formula & symmetry & method & remark & result & measured \\
\hline
ScBr$_2$Cl & Pm & r2SCAN+D3(BJ) & - & average high-frequency dielectric constant 3.535; isotropically averaged refractive index n(λ → ∞) 1.880 & - \\
InAlO$_3$ (indium aluminum oxide) & R32 & DFT (LDA) & - & average high-frequency dielectric constant 4.039; isotropically averaged refractive index n(λ → ∞) 2.010 & - \\
Ca3P2O8 & R-3m & DFT-PBEsol & - & average high-frequency dielectric constant 3.277; isotropically averaged refractive index n(λ → ∞) 1.810; double refraction (n$_e$ − n$_o$) 0.023 & refractive index 1.701 (at 589 nm, in the basal plane, immersion method); Ca3P2O8 (α, P21/c): size of the birefringence 0.003 \\
ordered NaBr$_{0.75}$Cl$_{0.25}$ & Pm$\bar{3}$m & DFT-PBE & - & average high-frequency dielectric constant 2.744; isotropically averaged refractive index n(λ → ∞) 1.657; double refraction (n$_e$ − n$_o$) 0.000 & - \\
ordered Zr$_{0.5}$Ti$_{0.5}$O$_2$ & I4$_1$md & DFT-PBEsol & - & average high-frequency dielectric constant 6.401; isotropically averaged refractive index n(λ → ∞) 2.530; double refraction (n$_e$ − n$_o$) 0.174 & Zr0.5Ti0.5O2 (Pbcn): refractive index 2.2 (film, at 500 nm) \\
Al$_6$AsP$_5$ & P31m & RPBE & - & average high-frequency dielectric constant 8.235 & - \\
tetragonal BaTiO$_3$ & P4mm & DFT-PBEsol & - & average high-frequency dielectric constant 6.207; isotropically averaged refractive index n(λ → ∞) 2.491 & electronic permittivity 5.76 (square of refractive index), refractive index 2.4 (average index) \\
ordered Hf$_{0.5}$Ti$_{0.5}$O$_2$ & I$\bar{4}$m2 & DFT-PBEsol & - & average high-frequency dielectric constant 5.414; isotropically averaged refractive index n(λ → ∞) 2.327; double refraction (n$_e$ − n$_o$) -0.143 & Hf0.5Ti0.5O2 (orthorhombic, Pbcn): refractive index 2.2 (film, at 550 nm, annealed, XPS Hf:Ti 0.38:0.62) \\
Mg$_2$SO & P4/mmm & DFT-PBEsol & - & average high-frequency dielectric constant 4.572; isotropically averaged refractive index n(λ → ∞) 2.138; double refraction (n$_e$ − n$_o$) -0.021 & - \\
Li$_3$Al$_2$GaO$_6$ (lithium aluminum gallium oxide) & C2/m & DFT-PBEsol & - & average high-frequency dielectric constant 3.317; isotropically averaged refractive index n(λ → ∞) 1.821 & - \\
LuInTa$_2$O$_8$ (lutetium indium tantalum oxide) & P2 & r2SCAN+D3(BJ) & - & average high-frequency dielectric constant 4.413; isotropically averaged refractive index n(λ → ∞) 2.101 & - \\
CdAlInTe$_4$ (cadmium aluminum indium telluride) & I$\bar{4}$ & DFT-PBE & doubtful & average high-frequency dielectric constant 8.977; isotropically averaged refractive index n(λ → ∞) 2.996 & - \\